First-principles data

- tetragonal Ga<sub>4</sub>P<sub>2</sub>BiSb (P-4m2): HISS volume per atom 24.5 Å³/atom
- InGa3PAs3 (R3m), +3% uniaxial strain along [1-100]: GAM volume per atom 25.7 Å³/atom
- orthorhombic Al<sub>3</sub>Co (Cmcm): r2SCAN volume per atom 13.4 Å³/atom
- monoclinic V<sub>2</sub>MgO<sub>6</sub> (C2/m): r2SCAN (remark: doubtful: a label or description may not fit the structure that was computed) volume per atom 13.0 Å³/atom; vs observed: volume = 11.28 Å³/atom (diffraction)
- low cristobalite (SiO<sub>2</sub>): CHGNet 0.3.0 (machine-learned potential) volume per atom 15.5 Å³/atom; vs observed: volume = 14.35 Å³/atom (diffraction)
- triclinic In<sub>2</sub>MgSeS<sub>3</sub> (P1): PBEsol volume per atom 25.6 Å³/atom
- tetragonal Ga<sub>3</sub>InBa (I-4m2), (001) biaxial strain, ε = +1%: r2SCAN-L volume per atom 24.8 Å³/atom
- K2MgGeO4 (I-4): SevenNet-l3i5 (machine-learned potential) volume per atom 16.2 Å³/atom
- kesterite ZnAg<sub>2</sub>SiS<sub>4</sub>, uniaxially strained by -0.8% along [110]: PET-OMat-S (machine-learned potential) volume per atom 21.2 Å³/atom
- hexagonal PbZnCa (P6<sub>3</sub>mc), pressurized to 0.5 GPa: PBEsol+D3(BJ) volume per atom 22.5 Å³/atom
- Sr4SSe3 (R-3m): HSE06 volume per atom 30.0 Å³/atom
- tetragonal ZnHg<sub>4</sub>S<sub>5</sub> (I-4m2), uniaxially strained by +1% along [100]: vdW-DF-cx volume per atom 24.1 Å³/atom
- trigonal Sc<sub>3</sub>C<sub>2</sub> (P-3m1), pressurized to 5 GPa: MS1 volume per atom 15.8 Å³/atom
- tetragonal Ti<sub>4</sub>N<sub>5</sub> (I4/m): GFN1-xTB (tight binding) volume per atom 9.4 Å³/atom
- orthorhombic MoB, (001) biaxial strain, ε = +1.6%: r2SCAN volume per atom 10.5 Å³/atom; vs observed: unstrained MoB (I41/amd): volume = 10.23 Å³/atom (diffraction)
- tetragonal NiRu<sub>2</sub>Y<sub>3</sub> (P4/mmm), (110) biaxial strain, ε = +1%: HSE06 volume per atom 19.6 Å³/atom